Q: What does r²SCAN give for Al$_{2}$Ti$_{3}$W in P4/mmm, #123?
A: The volume per atom is 16.1 A^3/atom.

Q: What does r2SCAN+rVV10 give for C$_{5}$H$_{4}$N$_{2}$O$_{5}$Pb in P2$_{1}$/c, #14?
A: The volume per atom is 10.0 A^3/atom.
In the lab, it shows a volume of 10.29 Å³/atom (273 K, diffraction).

Task: estimate the r²SCAN result for IrNaO$_{6}$Tl$_{2}$ in R3, #146.
Answer: volume per atom 13.1 A^3/atom

Task: estimate the r²SCAN result for BaLaSn$_{3}$ in Cmcm, #63.
Answer: volume per atom 34.8 A^3/atom